Simulation summary

* chromium antimonide CrSb$_2$ (Fdd2), (010) in-plane biaxial strain of -3%: DFT (r2SCAN) magnetization M 0.00 μB/atom [observed: unstrained CrSb2 (I4/mcm): saturation moment per atom 0.4 μB (saturation moment)]
* titanium molybdenum nitride TiMoN$_2$ (P3m1): DFT (r2SCAN) magnetization M 0.07 μB/atom
* lithium magnesium chromium fluoride Li$_2$MgCrF$_7$ (Ima2): PBE+U magnetization M 0.27 μB/atom
* barium iron iodide Ba$_2$FeI$_6$ (Fm$\bar{3}$m): DFT (LDA) (remark: doubtful) magnetization M 0.43 μB/atom
* potassium sodium cobalt oxide KNa$_4$CoO$_4$ (Pmn2$_1$): PBE+U magnetization M 0.00 μB/atom
* niobium titanium vanadium oxide Nb$_2$TiVO$_8$ (Cm), under biaxial strain of -2.4% in the (001) plane, other dimensions fixed: DFT (r2SCAN) magnetization M 0.17 μB/atom
* Ni$_2$PtPd intermetallic (C2/m), (001) in-plane biaxial strain of -2%: WC magnetization M 0.50 μB/atom
* iridium cobalt silicide IrCoSi (Pm): r2SCAN+rVV10 magnetization M 0.40 μB/atom
* cesium nickel zirconium fluoride Cs$_2$Ni$_3$ZrF$_{12}$ (R$\bar{3}$m): DFT-PBE (remark: doubtful) magnetization M 0.33 μB/atom
* copper iron vanadium oxide CuFeV$_2$O$_7$ (C2): DFT-PBEsol magnetization M 0.44 μB/atom
* vanadium tantalum oxide VTaO$_4$ (Cmmm), under 10 GPa: DFT-PBEsol magnetization M 0.32 μB/atom
* La2FeO4 (Cmce): DFT (r2SCAN) magnetization M 0.00 μB/atom
* tantalum vanadium molybdenum oxide TaV$_2$MoO$_6$ (R3), +1% strain applied along the [0001] axis: DFT (r2SCAN) (remark: doubtful) magnetization M 0.30 μB/atom
* manganese iron boride MnFe$_3$B$_4$ (Pm): DFT-PBE magnetization M 0.68 μB/atom
* niobium tungsten vanadium oxide Nb$_2$WVO$_8$ (Cmm2): HSEsol magnetization M 0.24 μB/atom
* strontium titanium ruthenium oxide Sr$_2$TiRuO$_6$ (I4/m): r2SCAN+rVV10 magnetization M 0.20 μB/atom